Compound & Space group & System & measured & Functional & Mean atomic volume [Å3/atom] \\
\hline
epsilon-tantalum nitride & P-62m & - & volume = 11.34 Å³/atom (diffraction) & PET-OMat-S (machine-learned potential) & 11.6 \\
trigonal GeBi₄Te₇ & P-3m1 & -3% biaxial strain in the (0001) plane & - & GFN1-xTB (tight binding) & 28.3 \\
cubic Pd₃Fe & Fm-3m & - & - & MACE-MPA-0 (machine-learned potential) & 15.0 \\
CSiO4 & P-3m1 & - & - & MACE-MPA-0 (machine-learned potential) & 13.8 \\
cubic GeTe & Fm-3m & - & volume = 27.27 Å³/atom (diffraction) & LDA & 26.0 \\
NiAs-type CrAs & P63/mmc & - & CrAs (Pnma): volume = 15.57 Å³/atom (diffraction) & PET-OMat-S (machine-learned potential) & 16.5 \\
tetragonal PtCd₂Zn & P4/mmm & +1% uniaxial strain along [001] & - & SevenNet-l3i5 (machine-learned potential) & 18.3 \\
trigonal InGa₃S₄ & P3m1 & +1% biaxial strain in the (0001) plane & - & r2SCAN+rVV10 & 23.0 \\